orthorhombic Ga2O3 in No. 60, (001) biaxial strain, ε = -2.4% by DFT (PBEsol) -> m_e* 0.23 mₑ [lab value: unstrained Ga2O3 (beta, monoclinic, C2/m): electron mass 0.28 m_e]
BaCaTi2O6 in I-42m, on the lattice of SrCaTi2O6 by DFT (PBE) -> m_e* 1.12 mₑ
cubic NbYPb2O6 in No. 225 by DFT (PBE) -> m_e* 0.28 mₑ
HgPbSe2, atomically thin sheet, under an in-plane biaxial strain of +1.5% by DFT-LDA (remark: doubtful: the gap is so narrow that the bands may be inverted) -> m_e* 0.04 mₑ
triclinic Al2In2SbPAs2 in No. 1, ordered P1 structure with 67% unlike-atom pairs by DFT (PBE) -> m_e* 0.05 mₑ
H2CdSnO4 in Pm, on the lattice of H2CdGeO4 by DFT (PBE) -> m_e* 0.28 mₑ
orthorhombic SnTiCa2O6 in No. 25 by WC -> m_e* 0.64 mₑ
GaInSSe, atomically thin sheet, under an in-plane biaxial strain of +1% by DFT-LDA -> m_e* 0.19 mₑ
tetragonal MnKNaF4 in No. 107 by r2SCAN meta-GGA -> m_e* 0.56 mₑ
MgGeN2 in P3m1 by SCAN -> m_e* 0.12 mₑ
LiHgPO4 in Pnma by DFT (PBE) -> m_e* 0.42 mₑ
monoclinic GaIn2P3 in No. 8, (001) biaxial strain, ε = -1.5% by GLLB-SC -> m_e* 0.12 mₑ
tetragonal AgLi4Br5 in No. 139, at 2 GPa by DFT (PBE) -> m_e* 0.39 mₑ
rhombohedral ScGa3O6 in No. 146 by DFT (PBE) -> m_e* 0.31 mₑ
W4S5Se3 in Cm by GFN1-xTB (tight binding) -> m_e* 0.62 mₑ
hexagonal BN, (0001) biaxial strain, ε = -1.5% by GFN1-xTB (tight binding) -> m_e* 0.71 mₑ
tetragonal HfZnCu2S4 in No. 82, uniaxial strain ∥ [110]: +2% by DFT (PBE) -> m_e* 0.59 mₑ
orthorhombic Nb3TaN4 in No. 25 by WC -> m_e* 0.46 mₑ
hexagonal LaH2F in No. 191 by PW91 -> m_e* 1.92 mₑ
trigonal BiTl3SbCl9 in No. 156 by RPBE -> m_e* 0.94 mₑ
rhombohedral InLiCs2Cl6 in No. 166, (0001) biaxial strain, ε = -0.8% by r2SCAN meta-GGA -> m_e* 0.83 mₑ
monoclinic TiZrO4 in No. 7, using the HfZrO4 cell parameters by DFT (PBE) (remark: doubtful) -> m_e* 2.16 mₑ
orthorhombic Al2YN3 in No. 36, uniaxial strain ∥ [010]: +2% by DFT-LDA -> m_e* 0.57 mₑ
trigonal SnSi4C5 in No. 156, (0001) biaxial strain, ε = +1.5% by DFT (PBEsol) -> m_e* 0.33 mₑ
Ta2O5 in Pmmn, +3% uniaxial strain along [001] by GLLB-SC -> m_e* 0.68 mₑ
Ba2SrTi3O9 in Cm, +1% biaxial strain in the (001) plane by r2SCAN meta-GGA -> m_e* 1.00 mₑ
rhombohedral InSb3S6 in No. 160 by PBE+D3(BJ) -> m_e* 0.23 mₑ
orthorhombic Au2CsCl3 in No. 63 by DFT (PBE) -> m_e* 0.66 mₑ
rhombohedral InZnScO4 in No. 160 by r2SCAN+rVV10 -> m_e* 0.34 mₑ
rhombohedral HfNiO3 in No. 148 by r2SCAN meta-GGA (remark: doubtful) -> m_e* 2.69 mₑ
hexagonal Y2SSe2 in No. 187 by SCAN -> m_e* 0.81 mₑ
rhombohedral PbGe4Se3Te2 in No. 160, (0001) biaxial strain, ε = -1.2% by optB88-vdW -> m_e* 0.22 mₑ